Computed values

Compound & Space group & Theory & Result & experimental value \\
\hline
beryllonite (BeNaPO4) & - & DFT (PBE) & theoretical band gap 5.57 eV & - \\
D024 Pd3Ti & P63/mmc, no. 194 & OFR2 & cell volume per atom 14.5 Å³ per atom & Pd3Ti (Pm-3m): volume = 13.94 Å³/atom (diffraction) \\
paramelaconite (Cu4O3) & - & revTPSS & theoretical direct band gap 0.44 eV & Cu4O3 (paramelaconite, I41/amd): smallest direct gap = 1.37 eV (film, 300 K, UV-Vis-NIR transmission and reflectance) \\
BaV2O6·H2O & P212121, no. 19 & optB86b-vdW & formation energy per atom -2.35 eV/atom & - \\
monazite-type SrSeO4 & - & revPBE & cell volume per atom 16.0 Å³ per atom & volume = 14.52 Å³/atom (diffraction) \\
iseite (Mo3Mn2O8) & - & PBE0 & cell volume per atom 11.4 Å³ per atom & volume = 11.50 Å³/atom (diffraction) \\
cubic TlI & - & optB86b-vdW & theoretical direct band gap 1.97 eV & TlI (Cmcm): band gap = 2.8 eV \\
Sn2RbBr5 & I4/mcm, no. 140 & optB88-vdW & cell volume per atom 32.1 Å³ per atom & - \\
Th3P4-type Nd3Te4 & - & vdW-DF3-opt2 & cell volume per atom 30.2 Å³ per atom & volume = 29.95 Å³/atom (diffraction) \\
cubic NaClO3 & - & revPBE & ion-clamped dielectric constant 2.20 & electronic permittivity = 2.26 (square of refractive index, labelled sodium D line) \\
EuCd2P2 & P-3m1 & rev-vdW-DF2 & formation energy per atom -0.64 eV/atom & - \\
chalcopyrite MgSiP2 & I-42d & revPBE+D3 & formation energy per atom -0.41 eV/atom & - \\